AuKF6 [R-3m] / PBEsol / shear modulus (Hill average) 7.09 GPa / Young's modulus (Hill average) 18.75 GPa / elastic constant C11 26.76 GPa / elastic constant C12 14.45 GPa / elastic constant C13 8.78 GPa
rock-salt RbBr / PBE / shear modulus (Hill average) 6.35 GPa / Young's modulus (Hill average) 16.18 GPa / elastic constant C11 27.18 GPa / elastic constant C12 4.29 GPa / elastic constant C44 4.19 GPa; vs lab value: shear modulus 6.5 GPa (polycrystal, 298 K), Young's modulus 17 GPa (polycrystal, 298 K), C11 38.63 GPa (4.2 K), C12 4.93 GPa (fcc, single crystal, 300 K, adiabatic, ultrasonic), C44 3.84 GPa (NaCl type, single crystal, 298 K, adiabatic)
NbWCSi [P3m1] / PET-MAD-S 1.6 (machine-learned potential) / shear modulus (Hill average) 139.9 GPa / Young's modulus (Hill average) 351.8 GPa / elastic constant C11 375.4 GPa / elastic constant C12 143.9 GPa / elastic constant C13 174.1 GPa / elastic constant C33 449.2 GPa
rock-salt CdS / PET-OMAD-S (machine-learned potential) / shear modulus (Hill average) 35.86 GPa / Young's modulus (Hill average) 93.14 GPa / energy relative to the wurtzite structure 88.53 meV/atom / Poisson's ratio (Hill average) 0.299 / longitudinal speed of sound in a polycrystal 4.532 km/s / transverse speed of sound in a polycrystal 2.429 km/s; vs lab value: CdS (P63mc): Young's modulus 42 GPa, transverse speed of sound 1.8 km/s (300 K); CdS (hexagonal, P63mc): shear modulus 15 GPa (293 K, polycrystal average from single-crystal data), Poisson's ratio 0.38 (polycrystal, 293 K); CdS (hexagonal, point group 6mm, P63mc): longitudinal speed of sound 4500 m/s (single crystal, extensional mode)
rutile SnO2 [P42/mnm] / PET-OMAD-S (machine-learned potential) / shear modulus (Hill average) 61.72 GPa / Young's modulus (Hill average) 166.4 GPa / elastic constant C11 194.2 GPa / elastic constant C12 178.5 GPa / elastic constant C13 136.5 GPa / elastic constant C33 387.4 GPa; vs lab value: shear modulus 101.8 GPa (rutile), Young's modulus 263 GPa (298 K), C11 261.7 GPa (cassiterite (rutile structure), 298 K), C12 177.2 GPa (single crystal), C13 156 GPa (single crystal, ultrasonic pulse superposition), C33 449.6 GPa (single crystal)
rock-salt AgBr / PBEsol / shear modulus (Hill average) 10.60 GPa / Young's modulus (Hill average) 29.79 GPa / elastic constant C11 78.29 GPa / elastic constant C12 39.75 GPa / elastic constant C44 6.94 GPa; vs lab value: shear modulus 8.89 GPa (rock salt, 298 K, Hill average of single-crystal constants, ultrasonic pulse), Young's modulus 24.7 GPa, C11 56.3 GPa (rock-salt, single crystal, 300 K), C12 33 GPa (single crystal, 293 K, ultrasonic), C44 7.24 GPa (NaCl type, single crystal, 300 K)
fergusonite NbLaO4 [C2/c] / PBEsol / shear modulus (Hill average) 54.86 GPa / Young's modulus (Hill average) 144.2 GPa / Poisson's ratio (Hill average) 0.314 / longitudinal speed of sound in a polycrystal 5.788 km/s / transverse speed of sound in a polycrystal 3.013 km/s
calcite CaCO3 / PBEsol / shear modulus (Hill average) 32.39 GPa / Young's modulus (Hill average) 85.75 GPa / elastic constant C11 155.7 GPa / elastic constant C12 64.59 GPa / elastic constant C13 59.54 GPa; vs lab value: shear modulus 32 GPa (calcite), Young's modulus 84.3 GPa (calcite), C11 137.4 GPa (calcite, single crystal, 298 K), C12 53.9 GPa (calcite), C13 54.64 GPa (calcite, single crystal, 300 K)
MoNbN2 [Imm2] / PET-MAD-S 1.6 (machine-learned potential) / shear modulus (Hill average) 146.9 GPa / Young's modulus (Hill average) 364.1 GPa / Poisson's ratio (Hill average) 0.239 / longitudinal speed of sound in a polycrystal 7.049 km/s / transverse speed of sound in a polycrystal 4.127 km/s / elastic Debye temperature 623.4 K
TiHf3N4 [Pm-3m] / PET-OMAD-S (machine-learned potential) / shear modulus (Hill average) 155.7 GPa / Young's modulus (Hill average) 386.4 GPa / highest zone-centre vibration of the computed cell 538.0 cm⁻¹ / energy of mixing from TiN and HfN in the Fm-3m structure 16.69 meV/atom / Poisson's ratio (Hill average) 0.241 / longitudinal speed of sound in a polycrystal 6.120 km/s
ZnCdBeTe3 [P3m1] / PET-OMAD-S (machine-learned potential) / shear modulus (Hill average) 20.34 GPa / Young's modulus (Hill average) 53.33 GPa / elastic constant C11 74.52 GPa / elastic constant C12 29.95 GPa / elastic constant C13 30.08 GPa / elastic constant C33 96.25 GPa
Sr2NBr [R-3m] / PBEsol / shear modulus (Hill average) 30.10 GPa / Young's modulus (Hill average) 75.31 GPa / elastic constant C11 95.75 GPa / elastic constant C12 30.55 GPa / elastic constant C13 27.77 GPa / elastic constant C33 90.66 GPa
IrAsSe [P213] / PET-OMAD-S (machine-learned potential) / shear modulus (Hill average) 99.97 GPa / Young's modulus (Hill average) 246.9 GPa / elastic constant C11 318.7 GPa / elastic constant C12 73.52 GPa / elastic constant C44 87.21 GPa / Poisson's ratio (Hill average) 0.235
InNaS2 [C2/m] / PBEsol / shear modulus (Hill average) 30.92 GPa / Young's modulus (Hill average) 77.24 GPa / Poisson's ratio (Hill average) 0.249 / longitudinal speed of sound in a polycrystal 4.783 km/s / transverse speed of sound in a polycrystal 2.765 km/s / elastic Debye temperature 332.6 K
Na3KI4 [Pm-3m] / PET-OMAD-S (machine-learned potential) / shear modulus (Hill average) 7.48 GPa / Young's modulus (Hill average) 18.99 GPa / highest zone-centre vibration of the computed cell 151.2 cm⁻¹ / energy of mixing from NaI and KI in the Fm-3m structure 23.08 meV/atom / Poisson's ratio (Hill average) 0.270 / longitudinal speed of sound in a polycrystal 2.579 km/s
NaLiS [F-43m] / PBE / shear modulus (Hill average) 11.60 GPa / Young's modulus (Hill average) 31.15 GPa / highest zone-centre vibration of the computed cell 349.4 cm⁻¹ / energy of mixing from Li2S and Na2S in the Fm-3m structure 76.65 meV/atom / Poisson's ratio (Hill average) 0.343 / longitudinal speed of sound in a polycrystal 5.313 km/s
ZnBeSeTe [P3m1], -0.5% biaxial strain in the (0001) plane / PBEsol / shear modulus (Hill average) 34.13 GPa / Young's modulus (Hill average) 87.18 GPa / elastic constant C11 114.0 GPa / elastic constant C12 44.26 GPa / elastic constant C13 32.53 GPa
tetragonal VLaO4 [I41/amd] / PET-OMAD-S (machine-learned potential) / shear modulus (Hill average) 30.03 GPa / Young's modulus (Hill average) 77.23 GPa / elastic constant C11 103.8 GPa / elastic constant C12 4.09 GPa / elastic constant C13 44.32 GPa / elastic constant C33 208.1 GPa
B2 RbI / PET-OMAD-S (machine-learned potential) / shear modulus (Hill average) 7.10 GPa / Young's modulus (Hill average) 18.02 GPa / elastic constant C11 27.74 GPa / elastic constant C12 5.70 GPa / elastic constant C44 5.24 GPa / highest zone-centre vibration of the computed cell 62.94 cm⁻¹; vs lab value: RbI (NaCl structure, Fm-3m): Young's modulus 13.04 GPa (polycrystal, 298 K, Voigt-Reuss-Hill average of single-crystal constants, from single-crystal elastic constants); RbI (rock salt, Fm-3m): shear modulus 4.99 GPa (295 K, Hill average of measured single-crystal constants, ultrasonic pulse)
Li4I3Cl [Pm-3m] / PBE / shear modulus (Hill average) 13.10 GPa / Young's modulus (Hill average) 32.64 GPa / highest zone-centre vibration of the computed cell 200.1 cm⁻¹ / Poisson's ratio (Hill average) 0.245 / longitudinal speed of sound in a polycrystal 3.256 km/s / transverse speed of sound in a polycrystal 1.891 km/s
CaCl2 [Fm-3m] / PBEsol / shear modulus (Hill average) 14.90 GPa / Young's modulus (Hill average) 40.12 GPa / elastic constant C11 95.13 GPa / elastic constant C12 17.73 GPa / elastic constant C44 6.85 GPa
cubic Mg2Si / PBE / shear modulus (Hill average) 45.75 GPa / Young's modulus (Hill average) 107.3 GPa / elastic constant C11 116.9 GPa / elastic constant C12 23.53 GPa / elastic constant C44 45.13 GPa / Poisson's ratio (Hill average) 0.173; vs lab value: shear modulus 47.6 GPa (Voigt average from measured stiffnesses), Young's modulus 117 GPa, C11 121 GPa (single crystal, 298 K, adiabatic), C12 22 GPa (single crystal, 298 K, adiabatic), C44 46.4 GPa (single crystal, 298 K, adiabatic), Poisson's ratio 0.18
CaH2 [Fm-3m] / PBEsol / shear modulus (Hill average) 32.69 GPa / Young's modulus (Hill average) 79.40 GPa / elastic constant C11 95.11 GPa / elastic constant C12 21.92 GPa / elastic constant C44 30.32 GPa / Poisson's ratio (Hill average) 0.214
argutite (GeO2), +3% biaxial strain in the (100) plane / PBEsol / shear modulus (Hill average) 125.6 GPa / Young's modulus (Hill average) 311.5 GPa / energy relative to the unstrained cell 20.08 meV/atom / mean in-plane stress, positive in tension 11.33 GPa / Poisson's ratio (Hill average) 0.241; vs lab value: unstrained GeO2 (rutile, P42/mnm): Poisson's ratio 0.256 (293 K, Hill average of single-crystal elastic constants, ultrasonic pulse); unstrained GeO2 (tetragonal, P42/mnm): shear modulus 150 GPa (isotropic average), Young's modulus 378 GPa